DFT results

When triclinic MoN$_{2}$F$_{4}$ (space group P$\bar{1}$) (uniaxial ε_[100] = +1.6%, ε$_{⊥}$ = 0) is calculated with rMS-RPBEl, the magnetic moment per atom is 0.29 μ_B/atom.
We ran DFT (r2SCAN) on trigonal CrLi$_{2}$O$_{2}$ (space group P$\bar{3}$m1) (remark: not the ground state) and found that its magnetic moment per atom is 0.59 μ_B/atom.
When rhombohedral In$_{2}$NiCo$_{2}$ (space group R3m) is calculated with r²SCAN+rVV10, the magnetic moment per atom is 0.73 μ_B/atom.
We ran rVV10 on trigonal SnVS$_{2}$Se$_{2}$ (space group P$\bar{3}$m1) (-2% isotropic strain within the (0001) plane) and found that its magnetic moment per atom is 0.17 μ_B/atom.
We ran OFR2 on tetragonal Co$_{8}$Pd (space group I4/mmm) (+3% isotropic strain within the (001) plane) and found that its magnetic moment per atom is 1.60 μ_B/atom.
We ran DFT (LDA) on trigonal Pt$_{9}$FeMn$_{2}$ (space group P$\bar{3}$m1) and found that its magnetic moment per atom is 1.04 μ_B/atom.
We ran DFT (LDA) on rhombohedral PtNi (space group R$\bar{3}$m) and found that its magnetic moment per atom is 0.48 μ_B/atom. In the lab, Ni0.5Pt0.5 (alloy, Fm-3m) shows a saturation moment per atom of 0.22 μB (average moment per atom).
We ran HLE17 on SrMoF6 (space group P312) (-0.8% biaxial strain in the (11-20) plane) and found that its magnetic moment per atom is 0.25 μ_B/atom.
We ran PBEsol+U on cubic PbNi$_{2}$O$_{4}$ (space group Fd$\bar{3}$m) and found that its magnetic moment per atom is 0.57 μ_B/atom.
We ran vdW-DF on Ca2ZrMnO6 (space group Fm-3m) (on the lattice of Sr2ZrMnO6) and found that its magnetic moment per atom is 0.30 μ_B/atom.
When tetragonal manganese diantimonide (MnSb$_{2}$) (space group I4/mcm) is calculated with hybrid DFT (HSE06), the magnetic moment per atom is 1.27 μ_B/atom.
We ran revTPSS on MnCo2In (space group Fm-3m) and found that its magnetic moment per atom is 1.18 μ_B/atom.
We ran TPSS on orthorhombic iron monoaluminide (FeAl) (space group Imma) (at 6 GPa) (remark: doubtful: the cells may differ in a second way, such as a distortion that only some of them made, so their differences needn't come from the stated change) and found that its magnetic moment per atom is 0.76 μ_B/atom.
When tetragonal Ni$_{4}$CuRh$_{3}$ (space group P4/mmm) is calculated with rev-vdW-DF2, the magnetic moment per atom is 0.05 μ_B/atom.
We ran HLE17 on rhombohedral RuLaBa$_{2}$O$_{6}$ (space group R$\bar{3}$) (-1.5% isotropic strain within the (0001) plane) (remark: not the ground state) and found that its magnetic moment per atom is 0.30 μ_B/atom.
When tetragonal Ni$_{2}$VSi$_{2}$ (space group I4/mmm) (in the TaNi$_{2}$Si$_{2}$ lattice) is calculated with HSE12s, the magnetic moment per atom is 0.26 μ_B/atom.
When AlB2-type chromium diboride (space group P6/mmm) (+2.25% isotropic strain within the (11$\bar{2}$0) plane) is calculated with SOGGA, the magnetic moment per atom is 0.22 μ_B/atom.
We ran WC on orthorhombic PtPd$_{2}$MnO$_{6}$ (space group Cmmm) (+1.5% isotropic strain within the (001) plane) and found that its magnetic moment per atom is 0.41 μ_B/atom.
When cubic GaCoFeV (space group F$\bar{4}$3m) (+1.6% isotropic strain within the (001) plane) is calculated with SCAN (remark: doubtful), the magnetic moment per atom is 0.25 μ_B/atom.
When tetragonal Mg$_{3}$MnSe$_{4}$ (space group P$\bar{4}$2m) is calculated with r²SCAN+rVV10, the magnetic moment per atom is 0.00 μ_B/atom.
When Co2FeSi (space group Fm-3m) (+0.75% biaxial strain in the (001) plane) is calculated with hybrid DFT (HSE06), the magnetic moment per atom is 1.50 μ_B/atom. In experiments on unstrained Co2FeSi (full Heusler L21, Fm-3m), the saturation moment per atom is 1.488 μB.
When cubic manganese(II) hexafluorotitanate (MnTiF$_{6}$) (space group Fm$\bar{3}$m) (ε_[111] = -2%, uniaxial) is calculated with DFT (r2SCAN), the magnetic moment per atom is 0.62 μ_B/atom.
We ran SCAN on cubic CuNi$_{7}$ (space group Fm$\bar{3}$m) and found that its magnetic moment per atom is 0.57 μ_B/atom.
When CuAl2-type iron digermanide (at 6 GPa) is calculated with LAK, the magnetic moment per atom is 0.55 μ_B/atom.